DFT results

Fr$_{3}$CuAg$_{2}$As$_{2}$ [C2/m, No. 12] / r2SCAN meta-GGA / volume: 34.0 Å3/atom
V$_{5}$AgC$_{2}$ [Immm, No. 71] / BEEF-vdW / volume: 12.0 Å3/atom
CsKZn$_{2}$P$_{2}$ [P$\bar{3}$m1, No. 164] / HSE06 hybrid DFT / volume: 26.7 Å3/atom
Li$_{5}$BiO$_{5}$ [C2/m, No. 12] / MACE-MPA-0 (machine-learned potential) / volume: 11.1 Å3/atom [experimental value: Li5BiO5 (Cm): volume 10.52 Å³/atom (diffraction)]
Y$_{2}$AuZn [Fm$\bar{3}$m, No. 225] / rev-vdW-DF2 / volume: 22.6 Å3/atom
ordered Cd$_{1.5}$Zn$_{0.5}$Ag [Cmmm, No. 65] / DFT (PBEsol) / volume: 17.9 Å3/atom
W$_{2}$Mo$_{5}$ [I4/mmm, No. 139] / r2SCAN meta-GGA / volume: 15.7 Å3/atom
In$_{3}$Al$_{4}$P$_{4}$Bi$_{3}$ [R3m, No. 160] / DFT (PBEsol) / volume: 26.2 Å3/atom
TiTe$_{2}$ [P6$_{3}$mc, No. 186] / r2SCAN+rVV10 / volume: 28.0 Å3/atom [experimental value: TiTe2 (P-3m1): volume 26.76 Å³/atom (diffraction)]
SiH$_{4}$ [I$\bar{4}$3m, No. 217], -2.4% (111) biaxial strain / rVV10 (remark: doubtful: two programs disagree under rVV10) / volume: 12.2 Å3/atom
CaAgAuSiTe3Se [P1] / HSE06 hybrid DFT / volume: 30.7 Å3/atom
Pb$_{5}$SnZnSe$_{7}$ [R3m, No. 160], under uniaxial strain of -1% in the [0001] direction / GFN1-xTB (tight binding) / volume: 24.9 Å3/atom
chalcopyrite CuGaS$_{2}$, under uniaxial strain of -3% in the [110] direction / HSE06 hybrid DFT / volume: 18.6 Å3/atom [experimental value: unstrained CuGaS2 (I-42d): volume 18.72 Å³/atom (diffraction)]
β-Al$_{2}$TiO$_{5}$, +1.2% (001) biaxial strain / rigid-ion Morse (force field) (remark: doubtful: it relaxed to a cell whose proportions differ from the given one's by over 8%) / volume: 10.3 Å3/atom
FeN$_{3}$O$_{3}$Br [P6$_{3}$mc, No. 186], at a pressure of 1 GPa / r2SCAN+rVV10 / volume: 16.0 Å3/atom
SnGe$_{2}$SiSe$_{8}$ [P$\bar{4}$, No. 81], +1% (100) biaxial strain / MACE-MPA-0 (machine-learned potential) / volume: 30.1 Å3/atom
CrMn$_{2}$Co [Fm$\bar{3}$m, No. 225], +2.4% (110) biaxial strain / PET-OMat-S (machine-learned potential) / volume: 12.3 Å3/atom
In$_{5}$SiS$_{4}$ [I4/m, No. 87] / PET-OMAD-S (machine-learned potential) / volume: 21.5 Å3/atom
Cs$_{2}$CdZnF$_{6}$ [Fm$\bar{3}$m, No. 225] / DFT (PBEsol) / volume: 16.1 Å3/atom
As4SeO7 [P-1] / MACE-MPA-0+D3(BJ) (machine-learned potential) / volume: 17.0 Å3/atom
HgZn$_{4}$S$_{2}$Te$_{3}$ [Cm, No. 8] / CHGNet 0.3.0+D3(BJ) (machine-learned potential) / volume: 25.7 Å3/atom
InSiS$_{3}$ [P$\bar{3}$1m, No. 162], under uniaxial strain of +3% in the [1$\bar{1}$00] direction / HSE06+D3 / volume: 22.6 Å3/atom
HfV$_{4}$C$_{4}$P [I4/mmm, No. 139] / r2SCAN meta-GGA / volume: 11.1 Å3/atom
LiCdInSe$_{3}$ [Cm, No. 8], +3% (010) biaxial strain / MACE-MPA-0 (machine-learned potential) / volume: 29.1 Å3/atom
RuCu$_{6}$Pd$_{2}$ [Immm, No. 71] / DFT (PBEsol) / volume: 12.4 Å3/atom
Ta2O5 [C2/m] / SevenNet-l3i5 (machine-learned potential) / volume: 18.6 Å3/atom [experimental value: Ta2O5 (Pmmm): volume 12.73 Å³/atom (diffraction)]
NiPt2Cu4 [R3m] / EAM (force field) / volume: 12.7 Å3/atom
Ag$_{5}$PdAl$_{9}$ [R3, No. 146] / DFT (PBEsol) / volume: 17.1 Å3/atom
MgMnSe$_{2}$ [P4/mmm, No. 123], at a pressure of 2.5 GPa / MACE-MPA-0 (machine-learned potential) (remark: not the ground state) / volume: 19.8 Å3/atom
CaMgHg2Zn3S7 [Cm], at 1.5 GPa / DFT (PBEsol) / volume: 22.2 Å3/atom
Si7C5Ge2 [R3m] / rVV10 / volume: 14.0 Å3/atom
chalcopyrite AgGaTe$_{2}$, +0.5% (001) biaxial strain / MACE-MPA-0 (machine-learned potential) / volume: 31.9 Å3/atom [experimental value: unstrained AgGaTe2 (I-42d): volume 29.51 Å³/atom (diffraction)]